Simulation summary

Cs20Li2Ag8BiTa9Te40 in F222 / r2SCAN+rVV10 / density 5.40 g/cm³ / energy above competing phases 16 meV/atom / cohesive energy 3.58 eV/atom
NaLa12Sn2VO24 in No. 1 / HSE06 / calculated band gap with spin-orbit coupling 3.19 eV
Li2Ba3(O2)4 in No. 2 / r2SCAN / hole self-trapping energy 1.40 eV / depth of the self-trapped hole's level 2.93 eV
K6Mo2O9 in Fm-3m / r2SCAN / bulk modulus 30 GPa
ScAlSF4 in P4/mmm / r2SCAN / bulk modulus 117 GPa
9R-Si in R-3m / r2SCAN / volume 20 Å³ per atom [expt.: Si (Fd-3m): volume = 20.02 Å³/atom (diffraction)]
Ni3Pt13Cu2 in No. 65 / r2SCAN (remark: the magnetic order is undecided) / net moment 0.3 μB per atom
KSr2YTe4 in No. 65, neutral Te vacancy defect (Vac_Te), Te-rich / r2SCAN+rVV10 / defect formation energy 4.6 eV
MnGe2O6 in No. 136 / r2SCAN+U+rVV10 / volume 9 Å³ per atom
beta-K2SO4-type Ba2SiO4, N on the O site (N_O) / r2SCAN, against HSE06's band edges / defect's donor level, below the conduction-band bottom 4.85 eV / defect's acceptor level, above the valence-band top 2.72 eV / depth of N's deepest level 2.72 eV
KZr14S12 in Cmmm, (001) surface / r2SCAN / surface energy 0.3 J/m²
Rb2K2Bi2Si2O7(CO3)2 in C2 / r2SCAN / net moment 0.0 μB per atom
PdSi in No. 198 / r2SCAN / density 7.88 g/cm³ / cohesive energy 4.68 eV/atom / states at Fermi level 0.213 per eV per atom [expt.: PdSi (Pnma): density = 7.69 g/cm³]
Rb12U5IBr36 in P-1 / r2SCAN+U / density 4.14 g/cm³ / energy above competing phases 17 meV/atom
LiMg15Ge16Sb31S in No. 1 / HSEsol / volume 30 Å³ per atom
Sc4TaC4 in No. 166 / r2SCAN / shear modulus 54 GPa / Young's modulus 138 GPa